- FeS₂O₆ in P1̄: Boltzmann equation in r2SCAN+U (remark: without scattering by spins) maximum-to-minimum directional phonon thermal conductivity ratio at 300 K from r²SCAN+U 1.57, r2SCAN+U phonon thermal conductivity at 300 K in the direction of poorest heat conduction 1.67 W/(m·K), r2SCAN+U BTE lattice thermal conductivity κ_lat at 300 K, averaged over x, y and z 2.08 W/(m·K)
- wurtzite MgSe: TASK calculated E_g^dir − E_g (TASK) 0.00 eV
- HgCr2O4 in Fd-3m: r2SCAN (remark: the magnetic order is undecided) largest local moment 2.47 Bohr magnetons, magnetic polarization J 0.85 T, energetic preference for ferromagnetism over the lowest-lying alternative ordering 1 meV per magnetic atom [measured: ordered moment = 1.74 μB (for Cr, assuming a single magnetic phase, at a low temperature, by neutron diffraction, on a polycrystal)]
- Pb₄La₂O₇ in P1̄: HSE06 formation energy -2.04 eV per atom
- Ta₂Mo₂C₃ in R3̄m: r2SCAN electrical resistivity at 300 K 25.1 uOhm cm
- ScGeSi in Cmcm: isotropic Eliashberg theory in r2SCAN T_c from the isotropic Eliashberg equations using r2SCAN with any SOC correction applied 0.6 K
- Ga₄SnSb₂Se in I4̄, temperature: 600, bands: hse06: Boltzmann transport at a constant relaxation time (r2SCAN's bands fitted to HSE06's, with spin-orbit coupling) intrinsic (undoped) thermoelectric power at 600 K -208 μV K⁻¹
- Na₆Tl₃In in P2₁/m: r2SCAN formation energy -0.14 eV per atom
- Li₇Mg₂ in P3̄m1: r2SCAN bulk modulus B_0 18 GPa
- Sn2Te2Se in R-3m: r2SCAN+rVV10 D_calc 6.37 g/cc, energy above the lowest-energy combination of other phases 13 meV per atom, cohesion energy 3.22 eV per atom, density of states at the Fermi energy 0.40 per eV per atom
- MgHg₂Te₃ in Imm2, temperature: 300: HSE06 largest eigenvalue of the κ_l tensor at 300 K (HSE06 + BTE) 1.36 W/(m·K), average lattice thermal conductivity without isotope scattering at 300 K from the Boltzmann transport equation using HSE06 1.23 W/(m·K), relative weight of the four-phonon channel in the scattering of phonons that carry heat, from HSE06-based Boltzmann transport at 300 K 27.4 %, phonon mean free path at 50% cumulative lattice thermal conductivity at 300 K (BTE, HSE06) 91.2 nm, a-axis lattice thermal conductivity at 300 K (BTE, HSE06) 1.36 W/(m·K), b-axis lattice thermal conductivity at 300 K (HSE06, phonon BTE) 1.07 W/(m·K)
- Sc₂O in I4₁/amd: r2SCAN D_calc 3.78 g/cc, energy above the lowest-energy combination of other phases 0 meV per atom, cohesion energy 5.77 eV per atom, density of states at the Fermi energy 0.50 per eV per atom
- Y₄RuIn₃ in Im3̄m: r2SCAN total magnetic moment per atom 0.00 μB/atom
- Sr3Ga2N4 in Pnna: Boltzmann equation in r2SCAN wave-like tunneling fraction of the lattice thermal conductivity at 300 K from the Boltzmann transport equation with r2SCAN 17.27 %, ratio of maximum to minimum directional lattice thermal conductivity at 300 K from the Boltzmann transport equation with the r2SCAN functional 1.42, lattice thermal conductivity along the least conductive direction at 300 K (r2SCAN) 2.21 W/(m·K), r2SCAN BTE mode-averaged phonon linewidth normalized by frequency at 300 K 2.38 %, κ_l,avg (300 K, phonon BTE, r2SCAN) 2.68 W/(m·K)
- Hg4SeS3 in P-43m: r2SCAN+rVV10 D_calc 7.68 g/cc, energy above the lowest-energy combination of other phases 42 meV per atom, cohesion energy 2.07 eV per atom, density of states at the Fermi energy 0.00 per eV per atom
- BiRuTe in P2₁/c: r2SCAN+rVV10 cell volume per atom 23.3 Å³/atom
- Ta4SnC2 in Cmcm: r2SCAN total magnetic moment per atom 0.00 μB/atom
- ScAsTe (103) in Pnma: r2SCAN+rVV10 surface energy 0.82 J/m^2
- MnPt₂Se₆ in P3̄1m, temperature: 300: Boltzmann equation in r2SCAN+rVV10 (remark: relaxed again to a c axis 9% shorter than its try's) r2SCAN BTE mode-averaged phonon linewidth normalized by frequency at 300 K 0.48 %, wave-like tunneling fraction of the lattice thermal conductivity at 300 K from the Boltzmann transport equation with r2SCAN 0.87 %
- CoInF6 in R-3: r2SCAN total magnetic moment per atom 0.00 μB/atom
- Ti2GeO5 in Pmmn: HSE06 cell volume per atom 12.4 Å³/atom
- CuGa₂AsSe₂ (001) in I4̄m2: r2SCAN E_vac − E_VBM 4.87 eV
- ZrNiCuZn in F4̄3m: r2SCAN D_calc 8.12 g/cc, energy above the lowest-energy combination of other phases 49 meV per atom, cohesion energy 4.22 eV per atom, density of states at the Fermi energy 0.76 per eV per atom
- wolframite-type NiMoO₄: r2SCAN+U largest local moment 1.69 Bohr magnetons, magnetic polarization J 0.00 T, energetic preference for ferromagnetism over the lowest-lying alternative ordering -10 meV per magnetic atom [measured: NiMoO4 (C2/m): ordered moment = 1.62 μB (for Ni, 1.5 K, neutron powder diffraction)]